InGaSeTe (C2) by HSE06@PBE -> theoretical smallest valence-to-conduction band gap at the same k-point 0.888 eV
Lu2S3 (R-3c), (0001) surface, 6.0 Å film by HSE06@PBE -> theoretical band gap 3.00 eV; vs experimental value: bulk Lu2S3 (R-3c): band gap 3.2 eV
ScCuS2 (P3m1), (11-20) surface, 9.4 Å film by HSE -> theoretical band gap 2.15 eV; vs experimental value: bulk ScCuS2 (P3m1): band gap 2.05 eV (powder, diffuse reflection spectroscopy)
monoclinic InSe (C2/m), sheet, 1 layer by r2SCAN+D3(BJ) -> mean nearest-neighbor separation 2.651 Å, thickness d from the bottommost to the topmost atom 3.377 Å, a 4.037 Å, lattice constant b 11.08 Å
ordered Cd0.2Zn0.8Se (Cm) by GGA-PBEsol -> a 7.000 Å, lattice constant b 4.041 Å, lattice parameter c 16.78 Å
Sr2HfTiO6 (I4/m) by PBEsol+U (remark: doubtful: it includes the strain energy of another functional's geometry) -> energy of mixing ΔE_mix (reference states: SrHfO3 and SrTiO3, both in space group I4/mcm) 4.303 meV per atom
ZnCdCr4S8 (F-43m) by GGA-PBEsol -> total magnetic moment per atom 0.86 μ_B/atom
HgS (P63mc), (10-10) surface, 7.2 Å film by revTPSS -> electron affinity (EA) 4.56 eV
ZrFePdSi2 (I-4m2) by GGA-PBEsol (remark: doubtful: it includes the strain energy of another functional's geometry) -> formation energy from the elements -0.72 eV atom⁻¹
Be2Ir4GaAl (R-3m), neutral missing Ir atom (next to 1 Al, 4 Be and 3 Ga), 32-atom cell, from the pure elements by PET-MAD-S 1.6 (machine-learned potential) -> formation energy 1.72 eV
Hf3NbC4 (R-3m), S substitutional on C (next to 6 Hf), 1 in 16 by r²SCAN -> electronic density of states near the Fermi level (within about 0.4 eV) 0.207 states/eV per atom
SrSiN2 (P21/c), (010) surface, 3.6 Å film by GGA-PBE (remark: doubtful: it includes the strain energy of another functional's geometry) -> surface energy per unit area 1.31 J/m^2
YNi2Si2 (I4/mmm), Al substitutional on Ni, 1 in 10 by GGA-PBE -> a 3.960 Å, lattice parameter c 9.727 Å, ⟨dNN⟩ (dopant site, 4-fold coordination) 2.461 Å, ΔV_atom/V_atom 1.342 %
MoGeSi (I4mm) by GGA-PBEsol -> a 3.246 Å, lattice parameter c 8.012 Å
HfZr5N6 (P-6m2), C substitutional on N (site 1 of 3), 16.7% C by SCAN -> electronic density of states near the Fermi level (within about 0.4 eV) 0.244 states/eV per atom
GeCr2SiSe6, neutral missing Cr atom in a sheet, 30-atom cell, from the pure elements by GGA-PBE -> formation energy 3.18 eV